Computed values

Calculations on the (100) surface of Co5Cu2 (space group Immm) (4.9 Å film) with AM05 yield a work function of 4.20 eV.
With r²SCAN, we obtain for Bi substituting for Te (site 2 of 4) in a sheet of TaMoTe4 (1 in 24) a lattice constant a of 3.400 Å, a lattice constant b of 6.491 Å, a height between the outermost atoms of 4.508 Å, a mean distance from the doped site to its 3 nearest neighbours of 2.971 Å and a change in area per atom of 0.003 %.
Calculations on a (001)-oriented surface of orthorhombic ordered Sb2Se1.5Te1.5 (space group Immm) (slab thickness = 10.8 Å) with r²SCAN (remark: doubtful) yield a density of states within about 0.2 eV of the Fermi level of 0.394 states/eV per atom.
With HSE06, we obtain for a Ge_W center (5-fold site) in α-W2La2O9 (1/4 substitution) (remark: doubtful: two programs disagree under PBEsol) a substitution energy of 6.39 eV.
With HSE06, we obtain for trigonal Ga3Co2 (space group P-3m1) a bulk modulus of 159 GPa.
Calculations on a v_O^{0} center (site 4 of 4) in tetragonal lutetium disilicate (space group P41212) (44-site supercell, all Δμ = 0 relative to the elemental phases) with HSE06 yield a formation energy of 5.87 eV.
As measured, Hf3N4 (I-43d) has a = 6.702 Å (powder). Calculations on cubic trihafnium tetranitride with PBEsol yield a lattice constant a of 6.651 Å.
Calculations on PtAg (space group P-3m1) with r²SCAN yield a lattice constant a of 2.784 Å, a lattice constant c of 9.568 Å, a density of 15.66 g/cm³, a mean distance to the nearest neighbour of 2.784 Å and a shortest distance between two atoms of 2.784 Å.
Calculations on a (11-20)-oriented surface of trigonal RhLiRb2Br6 (space group P-3m1) (slab thickness = 14.5 Å) with r²SCAN yield an ionization potential of 6.02 eV.
With PBEsol, we obtain for a Hg_Cu center in chalcopyrite copper indium selenide (1/8 substitution) a substitution energy of 0.84 eV.
With PBEsol, we obtain for tetragonal V2AuCuAg4Te8 (space group I-4m2) a formation energy of -0.13 eV per atom.
Calculations on TaIrO4 (space group C2/m) with PET-OMat-S+D3(BJ) (machine-learned potential) yield a volume of 13.4 Å³ per atom.
With DD-PBE0, we obtain for a Cu_Sn center in CdI2-type stannic selenide (1/9 substitution) (remark: doubtful) a theoretical gap between filled and empty levels of 0.180 eV.
Calculations on a (110)-oriented surface of tetragonal AlFe2 (space group I41/amd) (slab thickness = 5.0 Å) with r2SCAN+rVV10 yield a work function of 4.19 eV.
Calculations on a (001)-oriented surface of anticotunnite dilithium oxide (slab thickness = 8.7 Å) with HSE12s yield a theoretical smallest direct gap of 3.983 eV.
Calculations on a Pd_Mn center in manganese aluminium boride MAB phase (1/10 substitution) with MS-B86bl (remark: doubtful: it includes the strain energy of another functional's geometry) yield a substitution energy of 1.31 eV.